DFT results

| crystal | symmetry | system | expt. | method | remark | highest Γ-point phonon frequency [cm-1] |
|---|---|---|---|---|---|---|
| Hg3Mg3S4Se2 | Cm, no. 8 | at the lattice parameters of Cd3Hg3Se2S4 | - | PBEsol | without LO-TO splitting | 321 |
| ScNi5 | F-43m | +0.8% biaxial strain in the (111) plane | - | PBEsol | without LO-TO splitting | 405 |
| aluminum gallium telluride AlGaTe3 | Cc, no. 9 | +2% biaxial strain parallel to (100), zero out-of-plane strain | - | r2SCAN | without LO-TO splitting | 332 |
| Ga2MgSb4Si | I-42m, no. 121 | - | - | PBEsol | without LO-TO splitting | 329 |
| graphite (C) | P6_3/mmc, no. 194 | strained +2.4% in shear between [11-20] and [0001] | unstrained C (graphite, P63/mmc): highest zone-centre phonon 1587 cm⁻¹ (single crystal, E1u mode, infrared-active) | BEEF-vdW | doubtful: it relaxed to a cell whose proportions differ from the given one's by over 8%; without LO-TO splitting | 1568 |
| intermetallic PdNi2AgSn2 | Cmmm, no. 65 | +1.6% (100) biaxial strain | - | HSE06 | without LO-TO splitting | 231 |
| Sr2HgP2 | I4/mmm | - | - | r2SCAN | without LO-TO splitting | 349 |
| GeTe | Pmn2_1, no. 31 | - | GeTe (rhombohedral ferroelectric, R3m): highest zone-centre phonon 127 cm⁻¹ (Raman scattering) | r2SCAN+rVV10 | without LO-TO splitting | 145 |
| Rb4SeTe | P4/mmm, no. 123 | - | - | PBEsol | without LO-TO splitting | 96 |
| HfTiCN | Pmma | - | - | PET-MAD-S 1.6 (machine-learned potential) | without LO-TO splitting | 783 |
| Ti4Cr | I4/m | - | - | r2SCAN | without LO-TO splitting | 275 |
| silver copper aluminum oxide AgCuAl2O4 | P-6m2, no. 187 | - | - | LDA+U | without LO-TO splitting | 831 |